Simulation summary

With GGA-PBEsol, we obtain for PtCu2Al2(11-20) surface (P3m1) (6.1 Å thin film) a calculated band gap of 0.0 eV.
Calculations on SiBiTe3 (P-31m) with revPBE0 yield a calculated band gap of 1.9 eV. Experimentally, SiBiTe3 (R-3) has a band gap of 0.25 eV (infrared absorption edge).
With MS1, we obtain for Pd3Cu2 (C2/m) a calculated band gap of 0.0 eV.
Calculations on Ba2AuO2I(11-20) surface (R-3m) (8.7 Å thin film) with sX-LDA yield a calculated band gap of 3.3 eV.